{"formula": "zinc scandium telluride ZnSc₂Te₄", "sg": "Fd3̄m", "xc": "r2SCAN+rVV10", "bulk modulus [GPa]": 54}
{"formula": "La₄GeP₂S", "sg": "P2/m", "xc": "DFT-HSE06", "calculated band gap [eV]": 0.00}
{"formula": "EuOBr", "sg": "P4/nmm", "xc": "r2SCAN+rVV10", "number of electrons in occupied 4p states per Br atom": 5.3, "centroid of the occupied Br 4p PDOS (E_F = 0) [eV]": -1.80}
{"formula": "intermetallic YMg₂Cu₄", "sg": "I4/mmm", "xc": "DFT-r2SCAN", "average Y Bader charge [e]": 1.68, "average Mg Bader charge [e]": 1.51, "average Cu Bader charge [e]": -1.17}
{"formula": "pyrochlore Tb₂Sn₂O₇", "xc": "DFT-r2SCAN", "splitting of the top two valence bands [eV]": 0.00}
{"formula": "intermetallic Ca₂Cu₇Al", "sg": "P4̄m2", "xc": "DFT-r2SCAN", "colour parameter L*": 87, "CIELAB a*": 3, "CIE 1976 b* coordinate": 8, "metric chroma C*_ab": 9}
{"formula": "SrCu2Sn2", "sg": "C2/m", "xc": "DFT-r2SCAN", "mean atomic volume [Å³/atom]": 22.3}
{"formula": "strontium magnesium bromide SrMgBr₄", "sg": "P2/m", "xc": "r2SCAN+rVV10", "d_NN(Mg–Br) [angstrom]": 2.70, "d_NN(Sr–Br) [angstrom]": 3.01}
{"formula": "Y₃Sb₂Se", "sg": "P3̄m1", "case": "121Sb Mössbauer effect", "xc": "r2SCAN+rVV10", "isomer shift at Sb nuclei (InSb standard) [mm/s]": 1.62, "e²qQ for Sb [mm/s]": -0.65, "antimony electric field gradient (V_zz) [×10²¹ V/m²]": 1.49, "Sb-site field-gradient asymmetry parameter": 0.00}
{"formula": "rubidium iridium fluoride Rb₃IrF₆", "sg": "C2/m", "xc": "DFT-r2SCAN", "formation energy per atom [eV per atom]": -2.49}
{"formula": "intermetallic Ba₂Au₃Al₅", "sg": "Ibam", "xc": "DFT-r2SCAN", "average Ba Bader charge [e]": 1.24, "average Au Bader charge [e]": -2.24, "average Al Bader charge [e]": 0.85}
{"formula": "Yb(IO₃)₃·2H₂O", "sg": "P1̄", "xc": "r2SCAN+rVV10", "hole DOS effective mass [m₀]": 7.5, "valence band effective density of states N_v at 300 K [cm⁻³]": 5.1e+20, "energy offset ΔE to the next same-spin valence band [eV]": 0.01, "separation of the valence-band edges of the two spin channels [eV]": 0.06}
{"formula": "Ag3PO4", "sg": "Pmn21", "expt.": "Ag3PO4 (P-43n): refractive index = 1.975 (powder, at 589 nm, grain immersion in index oils); Ag3PO4 (cubic, H2_1 type): refractive index = 1.975 (at 589 nm)", "xc": "r2SCAN shifted to the HSE06 gap", "refractive index n_a at 589 nm": 2.05, "b-axis refractive index at 589 nm": 1.99, "refractive index at 589 nm for light polarized along c": 2.00}
{"formula": "intermetallic Sr₄AgSn₃", "sg": "Pmm2", "xc": "DFT-r2SCAN", "DOS at E_F with SOC [per eV per atom]": 0.41}
{"formula": "rubidium cerium samarium sulfide Rb₃CeSm₃S₈", "sg": "R3̄m", "xc": "r2SCAN+rVV10", "mean atomic volume [Å³/atom]": 29.9}
{"formula": "TaVPd6", "sg": "P4/mmm", "xc": "DFT-r2SCAN", "net magnetic moment μ [μB/atom]": 0.00}